First-principles data

antifluorite potassium sulfide
functional: r²SCAN+rVV10
atomic volume: 33.2 Å^3/atom
lab value: volume 33.65 Å³/atom (diffraction)

HfRhIrIn (F-43m)
functional: r2SCAN meta-GGA
atomic volume: 16.9 Å^3/atom

NbMn12 (I-4m2)
functional: r2SCAN meta-GGA
atomic volume: 14.7 Å^3/atom

C18H20CuN6O8 (P-1)
functional: r²SCAN+rVV10
atomic volume: 8.7 Å^3/atom

Y4Ru3Au (P4/mmm)
functional: r2SCAN meta-GGA
atomic volume: 20.3 Å^3/atom

Ca3NiZn3 (C2/m)
functional: r2SCAN meta-GGA
atomic volume: 22.9 Å^3/atom

LaPt4Zn (Cmmm)
functional: r2SCAN meta-GGA
atomic volume: 18.3 Å^3/atom

Cs3CuCd2Cl9 (C2/m)
functional: r²SCAN+U+rVV10
atomic volume: 27.1 Å^3/atom

Fe3Ni3Ir2 (Immm)
functional: r2SCAN meta-GGA
atomic volume: 12.1 Å^3/atom

CsRb2AlBi2 (Ibam)
functional: r²SCAN+rVV10
atomic volume: 44.3 Å^3/atom

SrIn5Al (P4/mmm)
functional: r2SCAN meta-GGA
atomic volume: 26.8 Å^3/atom

Sc2CrF8 (C2/m)
functional: r²SCAN+U
atomic volume: 12.7 Å^3/atom

CuSeO3 (copper selenite) (C2/m)
functional: r²SCAN+rVV10
atomic volume: 13.4 Å^3/atom
lab value: CuSeO3 (P-1): volume 13.20 Å³/atom (diffraction)

HgIn2Te3Se (P1)
functional: r²SCAN+rVV10
atomic volume: 33.5 Å^3/atom

CsKYb2Bi2 (P4mm)
functional: r²SCAN+rVV10
atomic volume: 41.7 Å^3/atom

KThO(AsO4) (C2/c)
functional: r2SCAN meta-GGA
atomic volume: 17.4 Å^3/atom

Y5PdCu4 (P4/mmm)
functional: r2SCAN meta-GGA
atomic volume: 20.9 Å^3/atom

BiIn2GaI6 (R3)
functional: r²SCAN+rVV10
atomic volume: 42.7 Å^3/atom

Co3InSn2 (P6/mmm)
functional: r2SCAN meta-GGA
atomic volume: 17.2 Å^3/atom

CaHfZr2N4 (Imma)
functional: r2SCAN meta-GGA
atomic volume: 12.4 Å^3/atom

V3Fe8Al (P3m1)
functional: r2SCAN meta-GGA
atomic volume: 12.7 Å^3/atom

Y3Au2In (P4/mmm)
functional: r2SCAN meta-GGA
atomic volume: 24.2 Å^3/atom

Ti4VS8 (R-3m)
functional: r2SCAN meta-GGA
atomic volume: 18.4 Å^3/atom

ScNb2Ge2 (P4/mbm)
functional: r2SCAN meta-GGA
atomic volume: 17.3 Å^3/atom